tetragonal RuTiCa2O6 (P4/mmm) / DFT-PBE (remark: doubtful: it includes the strain energy of another functional's geometry) / energy of formation -2.42 eV/atom
cubic Al2CuAg (Fm-3m) / PET-OMat-S (machine-learned potential) / energy of formation -0.02 eV/atom
monoclinic CoRu2 (C2/c) / TPSS (remark: doubtful: it includes the strain energy of another functional's geometry) / energy of formation 0.10 eV/atom
monoclinic SnGe3Se4 (C2/m) / DFT-r2SCAN / energy of formation -0.20 eV/atom
monoclinic In4CuAu3 (P2/m) / DFT-PBEsol / energy of formation -0.18 eV/atom
cubic Sn3HfSe8 (Pm-3m) / DFT-PBEsol / energy of formation -0.28 eV/atom
monoclinic Sc4Y3N7 (C2/m), C2/m ordering, 52% unlike pairs / PET-OMAD-S (machine-learned potential) / energy of formation -1.95 eV/atom
HfZrTa2Se8 (P2/m) / PBE+D3(BJ) / energy of formation -1.03 eV/atom
Y4Bi2NbSbS14 (C2/m) / DFT-PBEsol (remark: doubtful: it includes the strain energy of another functional's geometry) / energy of formation -1.11 eV/atom
ScInAlN3 (C2/m) / PET-OMAD-S (machine-learned potential) / energy of formation -0.99 eV/atom
luzonite-type GaIn3As4 (P-43m) / DFT-PBE (remark: doubtful: it includes the strain energy of another functional's geometry) / energy of formation -0.24 eV/atom
rhombohedral GaInSbAs (R3m) / DFT-PBE / energy of formation -0.21 eV/atom
orthorhombic AlSnCu (Fmmm) / r2SCAN+rVV10 (remark: doubtful: it includes the strain energy of another functional's geometry) / energy of formation 0.08 eV/atom
orthorhombic MoWSn2S8 (Pmm2) / PBE+D3(BJ) / energy of formation -0.43 eV/atom
trigonal WNbSe3Te (P3m1) / DFT (LDA) (remark: doubtful: it includes the strain energy of another functional's geometry) / energy of formation -0.57 eV/atom
tetragonal Ir6ZrHfB (P4mm) / vdW-DF-cx (remark: doubtful: it includes the strain energy of another functional's geometry) / energy of formation -0.77 eV/atom
monoclinic Ni7PtGe7Si (Cm) / DFT-r2SCAN / energy of formation -0.31 eV/atom
tetragonal GaSb (P4/nmm) / MACE-MPA-0 (machine-learned potential) (remark: doubtful: it includes the strain energy of another functional's geometry) / energy of formation 0.11 eV/atom; vs experimental value: GaSb (F-43m): formation enthalpy -45.91 kJ/mol (298 K, tin solution calorimetry)
monoclinic SnSiO4 (P21) / PBEsol+D3(BJ) (remark: doubtful: it includes the strain energy of another functional's geometry) / energy of formation -2.09 eV/atom
monoclinic Si4GeC2Sn (Cm) / DFT-r2SCAN (remark: doubtful: it includes the strain energy of another functional's geometry) / energy of formation 0.50 eV/atom
trigonal Sn3S2Se4 (P-3m1) / DFT (LDA) (remark: doubtful: it includes the strain energy of another functional's geometry) / energy of formation -0.38 eV/atom
rhombohedral TaScC2 (R-3m) / LAK (remark: doubtful: it includes the strain energy of another functional's geometry) / energy of formation -0.79 eV/atom
tetragonal ZnCdMg2O4 (P4mm) / DFT-PBEsol / energy of formation -1.95 eV/atom
tetragonal AgHf2 (I4/mmm) / SevenNet-0 (machine-learned potential) / energy of formation -0.13 eV/atom
SnPb4Si (P3m1) / AM05 (remark: doubtful: it includes the strain energy of another functional's geometry) / energy of formation 0.35 eV/atom
SbVS4 (P3m1) / PBE+D3(BJ) / energy of formation -0.50 eV/atom
rhombohedral Co8GeSi7 (R3) / MACE-MPA-0 (machine-learned potential) / energy of formation -0.56 eV/atom
KScTi2O6 (Amm2) / DFT-r2SCAN (remark: doubtful: it includes the strain energy of another functional's geometry) / energy of formation -3.18 eV/atom
orthorhombic WMo3S8 (Pmm2) / LAK (remark: doubtful: it includes the strain energy of another functional's geometry) / energy of formation -0.91 eV/atom
trigonal CdSiSbCl (P3m1) / rev-vdW-DF2 / energy of formation 0.01 eV/atom
cubic SnNF (F-43m) / vdW-DF-C09 / energy of formation -1.00 eV/atom
orthorhombic VMoTi2Si4 (Pmmm) / DFT (LDA) (remark: doubtful: it includes the strain energy of another functional's geometry) / energy of formation -0.44 eV/atom